Within PBE+U, rhombohedral C2 Co1 Fe1 O6 (space group R-3) (biaxially strained by -2.4% in the (0001) plane) is found to have a calculated band-gap energy of 0.00 eV.
tetragonal Ag1 Br1 Se1 Sr1 (space group P4/nmm) was studied in HSE06@PBE, where its calculated band-gap energy equals 1.49 eV.
Within GW (G₀W₀@PBE), Si7Ge (space group P-43m) is found to have a calculated band-gap energy of 0.85 eV.
tetragonal Ba1 Ca1 O6 Zr2 (space group I-42m) (lattice parameters set to BaSrZr2O6 values) was studied in HSE06@PBE, where its calculated band-gap energy equals 5.49 eV.
Experimentally, Rh1 Ti1 (phase not stated) has a band gap of 0 eV (a metal, no gap). Within LAK, hexagonal Rh1 Ti1 (space group P-6m2) (remark: doubtful: it relaxed to a cell whose proportions differ from the given one's by over 8%) is found to have a calculated band-gap energy of 0.00 eV.
Measurements on Mg0.25Zn0.75O (alloy, wurtzite, P63mc) find a band gap of 3.8 eV (film, 300 K, optical absorption). Within PBEsol, orthorhombic Mg1 O4 Zn3 (space group Amm2) is found to have a calculated band-gap energy of 1.17 eV.
Within optB88-vdW, trigonal Cd1 Pb1 Se2 (space group P3m1) (lattice parameters set to CdHgSe2 values) is found to have a calculated band-gap energy of 0.00 eV.
rhombohedral Al7 In2 Ni6 (space group R3) (uniaxial strain ∥ [1-100]: -2.4%) was studied in RPBE, where its calculated band-gap energy equals 0.00 eV.
Within WC, AgCuSe (space group Cmcm) (+3.6% shear strain between [001] and [100]) is found to have a calculated band-gap energy of 0.00 eV.
Measurements on Al2 Ga1 N3 (alloy, P63mc) find a band gap of 4.87 eV (film, optical transmittance and reflectance). monoclinic Al2 Ga1 N3 (space group Cm) (biaxially strained by +1% in the (001) plane) was studied in GLLB-SC, where its calculated band-gap energy equals 4.79 eV.
Within HSE06, trigonal Al1 N2 Sc1 (space group P3m1) (P = 9 GPa) is found to have a calculated band-gap energy of 4.59 eV.
Within r²SCAN+rVV10, trigonal Pd2 S1 Se1 Te2 (space group P3m1) is found to have a calculated band-gap energy of 0.00 eV.
Within PBE, a sheet of ZrPtS4 (-1% uniaxial strain in its plane, at right angles to a shortest lattice vector) is found to have a calculated band-gap energy of 0.77 eV.
As measured, Si0.5Ge0.5 (alloy, amorphous) has an optical gap of 1.45 eV (film, hydrogenated a-Si,Ge:H, about 50 at.% Ge, glow discharge, Tauc plot). monoclinic Ge1 Si1 (space group Cm) (sheared by +2.25% between the [001] and [010] axes) was studied in HSE06@PBE, where its calculated band-gap energy equals 0.94 eV.
Experiment gives unstrained HgGa2Se4 (I-4) a band gap of 1.95 eV. defect chalcopyrite HgGa2Se4 (space group I-4) (-3% biaxial strain in the (110) plane) was studied in HSE06@PBE, where its calculated band-gap energy equals 1.65 eV.
Experiment gives SrTiO3 (I4/mcm) a band gap of 3.22 eV (perovskite, single crystal, 8 K, photoluminescence). tetragonal STO (space group I4/mcm) was studied in rSCAN, where its calculated band-gap energy equals 2.31 eV.
Measurements on Ca1 Sb2 Zn2 (P-3m1) find a band gap of 0.26 eV (polycrystal, thermal gap from the Seebeck maximum). Within PBEsol, trigonal Ca1 Sb2 Zn2 (space group P-3m1) is found to have a calculated band-gap energy of 0.00 eV.
Within HSE06, ilmenite potassium metaantimonate is found to have a calculated band-gap energy of 4.19 eV.
Within PBEsol, tetragonal Hf1 O8 Zr3 (space group P-4m2) (uniaxially strained by -3% along [110], zero transverse strain) is found to have a calculated band-gap energy of 4.10 eV.
Experiment gives Ge2SSe (alloy, Pnma) a band gap of 1.28 eV (optical absorption). Ge2SSe (space group Amm2) was studied in HSE06@PBE, where its calculated band-gap energy equals 0.87 eV.
Within HSE06@PBE, Zn3SSe2 (space group P3m1) (+0.5% uniaxial strain along [1-100]) is found to have a calculated band-gap energy of 2.46 eV.
Within HSE06@PBE, trigonal Cd2 Se1 Te1 (space group P3m1) is found to have a calculated band-gap energy of 1.00 eV.
chalcopyrite BeGeP2 (uniaxial strain ∥ [001]: -3%) was studied in HSE06@PBE, where its calculated band-gap energy equals 1.31 eV.
Within LDA, tetragonal Al3 Ru1 Ti2 (space group I-4m2) is found to have a calculated band-gap energy of 0.00 eV.
When SnO2 (P42/mnm) is measured, the band gap is 3.6 eV (300 K, optical). Within PBE, SnO2 (space group P6222) is found to have a calculated band-gap energy of 1.82 eV.
Within HSE06@PBE, orthorhombic Ga1 In1 Mg1 O4 (space group Imma) is found to have a calculated band-gap energy of 3.78 eV.
AgCu2Co (space group P-6m2) (on the lattice of AgCu2Al) was studied in r2SCAN, where its calculated band-gap energy equals 0.00 eV.
orthorhombic Al4 As5 Ga1 (space group Imm2) (uniaxial strain ∥ [001]: -0.5%) was studied in HSE06@PBE, where its calculated band-gap energy equals 1.99 eV.
rhombohedral Br3 Cl3 K2 Re1 (space group R3m) (sheared by +4.5% between the [0001] and [1-100] axes) was studied in HSE06@PBE, where its calculated band-gap energy equals 2.57 eV.
When unstrained Nb2O5 (U3O8 type) is measured, the band gap is 3.3 eV. Within HSE06@PBE, R-niobium(V) oxide (space group C2/m) (biaxially strained by -2% in the (001) plane) (remark: doubtful: the result may owe much to the strain of another method's geometry) is found to have a calculated band-gap energy of 4.53 eV.
Mo4S3Se2Te3 (space group Pm) (+1% biaxial strain in the (001) plane) was studied in HSE06@PBE, where its calculated band-gap energy equals 0.91 eV.
Within vdW-DF, orthorhombic Ge2 Ni1 Pd1 (space group Pmn21) is found to have a calculated band-gap energy of 0.00 eV.